First-principles data

| Formula | Space group | System | Functional | Calculated band gap [eV] | experiment |
|---|---|---|---|---|---|
| PbMgMn2O6 | R-3 | - | r2SCAN+rVV10 | 2.3 | - |
| Cs2PbBrF5 | Cm | - | GW (G₀W₀@HSE06) | 6.2 | - |
| LuYO3 | R-3 | - | r2SCAN+U | 4.8 | - |
| RuTaO4 | Cmmm | - | DFT (r2SCAN) | 0.0 | - |
| PbZrF6 | Cmme | - | hybrid DFT (HSE06) | 6.6 | - |
| Sr3La6Co2N9 | I4/mmm | - | DFT (PBE) | 0.0 | - |
| thorium sesquisulfide | Pnma | - | DFT (r2SCAN) | 0.0 | - |
| LaRhGe | P2_13 | - | DFT (r2SCAN) | 0.0 | - |
| rubidium hexafluorotantalate | Fm-3m | - | G0W0 with spin-orbit coupling | 11.8 | - |
| rhenium tetrafluoride | Fdd2 | - | r2SCAN+rVV10 | 2.2 | - |
| Ba2CaMg3P4 | P-4m2 | - | HSEsol | 1.2 | - |
| Rb7Br9 | P2/m | start: HSE06 | GW (G₀W₀@HSE06) | 5.3 | - |
| Ba2VSeS4 | P-1 | - | r2SCAN+rVV10 | 1.3 | - |
| MgMnO3 ilmenite | - | - | hybrid DFT (HSE06) | 4.3 | - |
| ZnB2O4 | C2 | - | hybrid DFT (HSE06) | 5.9 | - |
| CsInHfF6 | P3m1 | - | hybrid DFT (HSE06) | 5.7 | - |
| Sillén X1 phase BaBiO2Br | - | - | r2SCANh | 4.3 | - |
| lead(II) oxide | Cmce | - | r2SCAN+rVV10 | 2.5 | PbO (phase not stated): band gap = 2.8 eV |
| V2O3 | C2/c | - | r2SCAN+U+rVV10 | 0.7 | band gap = 0.6 eV (at an unstated temperature) |
| Cs2Co2O5 | Cmc2_1 | - | r2SCAN+U | 1.6 | - |
| RbNa2AuS2 | Pnnm | - | hybrid DFT (HSE06) | 3.2 | - |
| Tl2PdCl4 | P4/mmm | - | hybrid DFT (HSE06) | 2.1 | - |
| ZrCo4P2 | P4_2/mnm | - | DFT (PBEsol) | 0.0 | - |
| ThTiO4 | I4_1/a | - | DD-RSH-CAM with spin-orbit coupling | 6.7 | - |
| CdI2-type platinum dioxide | - | - | HSE06+D3 | 3.1 | PtO2 (P-3m1): band gap = 1.3 eV (film, optical) |
| CmTaO4 | C2/c | - | hybrid DFT (HSE06) | 5.4 | - |
| SrHgHf2O6 | R32 | - | G0W0 with spin-orbit coupling | 3.4 | - |
| MgBe3SiC3 | P2_1/m | - | hybrid DFT (HSE06) | 2.5 | - |
| Ac3Cu3Sb4 | I-43d | - | DFT (r2SCAN) | 0.5 | - |
| TlAl3Se5 | R3m | - | HSEsol | 2.2 | - |
| yavapaiite-type BaGe(PO4)2 | C2/m | - | hybrid DFT (HSE06) | 6.5 | - |
| GeC4F4 | P2_12_12 | - | hybrid DFT (HSE06) | 0.0 | - |